{"formula": "thorium dodecaboride", "sg": "Fm-3m, cubic", "case": "(2 1 1) surface plane", "xc": "DFT-r2SCAN", "workfunction [eV]": 4.45}
{"formula": "calcium scandium nitride (Ca4ScN3)", "sg": "R-3m, rhombohedral", "xc": "DFT-r2SCAN", "formation energy per atom [eV/atom]": -1.15}
{"formula": "GeIrSe", "sg": "Pbca, orthorhombic", "xc": "r2SCAN+rVV10", "volumetric mass density [g/cm³]": 10.75, "energy relative to competing phases [meV/atom]": 16, "cohesive energy per atom [eV/atom]": 5.28}
{"formula": "Ba2AuO3", "sg": "C2/m", "xc": "an independent-particle absorption spectrum (r2SCAN, shifted to HSE06's gap)", "calculated absorption onset relative to the band gap [eV]": 0.36, "birefringence (λ = 589 nm)": 0.754, "refractive index at a wavelength of 589 nm": 2.49}
{"formula": "zirconium niobium selenide (Zr2NbSe)", "sg": "P4/nmm, tetragonal", "case": "spin-orbit: if heavy", "xc": "r2SCAN with the coupling to phonons", "γ (r2SCAN, with SOC correction if any) [mJ/(mol K²)]": 13.51}
{"formula": "Mg2AlO2(BO3)", "sg": "Pbam", "xc": "DFT-r2SCAN", "compression modulus [GPa]": 182}
{"formula": "Li2CuAlSi2", "sg": "P-4m2", "case": "spin-orbit: if heavy", "xc": "linear response in r2SCAN", "electron-phonon coupling constant": 0.35}
{"formula": "rhodium indium phosphide (Rh2InP)", "sg": "Pmmn, orthorhombic", "case": "(1 0 1) surface plane", "xc": "DFT-r2SCAN", "surface formation energy [J/m²]": 1.16}
{"formula": "GaH2MgO5V", "sg": "C2/m, monoclinic", "case": "temperature: 300", "xc": "Boltzmann equation in PET-OMat, on a structure that the potential relaxed and DFT didn't", "mean LTC at 300 K (phonon Boltzmann equation, machine-learned force field) [W/m·K]": 8.21, "lattice thermal conductivity along the most conductive direction at 300 K from the Boltzmann transport equation with a machine-learned potential [W/m·K]": 14.77, "Boltzmann-transport lattice thermal conductivity κl along the poorest-conducting direction at 300 K from a machine-learned force field [W/m·K]": 3.87, "max-to-min anisotropy ratio of the phonon thermal conductivity at 300 K from BTE calculations with a machine-learned force field": 3.82, "average lattice thermal conductivity without isotope scattering at 300 K from the Boltzmann transport equation with a machine-learned interatomic potential [W/m·K]": 8.27, "average fractional linewidth Γ/ω at T = 300 K from the phonon BTE with an ML potential [%]": 4.59}
{"formula": "zirconium tungsten nitride (ZrW2N4)", "sg": "Pbcn, orthorhombic", "case": "(1 0 1) surface plane", "xc": "DFT-r2SCAN", "surface formation energy [J/m²]": 2.52}
{"formula": "indium(II) sulfide", "sg": "P63mc, hexagonal", "xc": "r2SCAN+rVV10", "formation energy per atom [eV/atom]": -0.69, "measured": "InS (Pnnm): formation enthalpy -138.1 kJ/mol (298.15 K)"}
{"formula": "yttrium tantalum oxide (YTa2O6)", "sg": "Pmc21, orthorhombic", "case": "wavelength: 633, thickness: 10", "xc": "r2SCAN, for the best-conducting or the mean polarisation", "lowest plasmon excitation energy (polarization-averaged or polarized along the best-conducting direction) [eV]": 1.86}
{"formula": "gadolinium copper oxide (GdCuO2)", "sg": "R-3m, rhombohedral", "xc": "r2SCAN+U", "mean atomic volume [Å³/atom]": 16.1}
{"formula": "Fe3Ge2O8", "sg": "P21/c, monoclinic", "xc": "Boltzmann equation in r2SCAN+U", "remark": "without scattering by spins", "κ_lat anisotropy (most conductive over least conductive direction) at T = 300 K calculated with r2SCAN+U": 1.2, "lowest directional κL at 300 K (r²SCAN+U) [W/m·K]": 6.00, "directionally averaged κL at 300 K (BTE, r2SCAN+U) [W/m·K]": 6.83}
{"formula": "BaO12Sc2Sr3Ta2", "sg": "Pn-3, cubic", "xc": "DFT-r2SCAN", "magnetic moment per atom [μB/atom]": 0.00}
{"formula": "AgP2ScSe6", "sg": "P-31c, trigonal", "xc": "an independent-particle absorption spectrum (r2SCAN+rVV10, shifted to HSE06's gap)", "independent-particle birefringence Δn in the long-wavelength limit": 0.355, "spread of the absorption onset energy E_onset between polarisations [eV]": 0.03, "static refractive index in the independent-particle approximation": 2.75, "independent-particle electronic dielectric constant": 7.56, "calculated absorption onset relative to the band gap [eV]": 0.11}
{"formula": "ordered In0.25Ga0.75N", "sg": "Cm, monoclinic", "xc": "DFT-r2SCAN", "r2SCAN-BTE κl ∥ a at 300 K [W/m·K]": 69.83, "b-axis κl at T = 300 K obtained by solving the BTE with the r²SCAN functional [W/m·K]": 94.55, "c-axis κ_lat at 300 K from first-principles Boltzmann transport (r²SCAN) [W/m·K]": 76.02, "MFP below which phonons contribute 50% of κ_lat at 300 K (r²SCAN, BTE) [nm]": 308.3, "isotropic average of the lattice thermal conductivity tensor at 300 K without isotopic disorder (phonon Boltzmann equation, r2SCAN meta-GGA) [W/m·K]": 86.38, "relative weight of four-phonon processes in the scattering of heat-conducting phonons at 300 K (r2SCAN Boltzmann transport) [%]": 4.5, "measured": "In0.25Ga0.75N (alloy, P63mc): thermal conductivity 2.8 W/(m K) (film, 608 nm, 295 K, time-domain thermoreflectance)"}
{"formula": "BeTe", "sg": "F-43m", "xc": "DFT-r2SCAN", "electron effective mass in the lightest direction [m0]": 0.38, "effective electron mass mn* in the direction of largest mass [m0]": 0.38, "conduction-band density of states effective mass [m0]": 1.07, "splitting between the lowest and next conduction bands at the conduction band minimum [eV]": 0.64, "smallest vertical gap to the next band up among states near the conduction band edge [eV]": 0.63, "splitting between the spin-up and spin-down conduction band minima [eV]": 0.00}
{"formula": "copper cadmium phosphide (Cu2CdP8)", "sg": "C2/c, monoclinic", "xc": "r2SCAN+rVV10", "shear modulus [GPa]": 28, "elastic modulus [GPa]": 76}
{"formula": "ordered Hf0.5Zr0.5Ga3", "sg": "I4mm, tetragonal", "xc": "DFT-PBEsol", "mean atomic volume [Å³/atom]": 16.6}
{"formula": "NaCl-type yttrium monotelluride", "xc": "DFT-PBEsol", "shear modulus [GPa]": 25, "elastic modulus [GPa]": 67}
{"formula": "scandium oxide (Sc3O4)", "sg": "Cmmm, orthorhombic", "case": "(1 1 0) surface plane", "xc": "DFT-r2SCAN", "workfunction [eV]": 3.72}
{"formula": "copper gold niobium selenide (Cu3Au3Nb2Se8)", "sg": "P222, orthorhombic", "xc": "AMSET without the carriers' screening of phonons (r2SCAN's bands fitted to HSE06's, with spin-orbit coupling)", "μp at 600 K from AMSET [cm²/Vs]": 81, "(S²σ)_max for hole doping (AMSET, T = 600 K) [μW/(cm K²)]": 19.7, "S (AMSET, p = 10¹⁹ cm⁻³, T = 600 K) [μV K⁻¹]": 384, "peak p-type ZT at 600 K with an assumed lattice thermal conductivity": 0.81, "second-best-axis μp at 600 K computed with AMSET [cm²/Vs]": 113, "1/τ_POP (holes, pure crystal, 600 K) [per ps]": 31.4}
{"formula": "phosphorus(III) fluoride", "sg": "P63mc, hexagonal", "case": "(21-30) surface plane", "xc": "r2SCAN+rVV10", "VBM depth below vacuum [eV]": 7.89}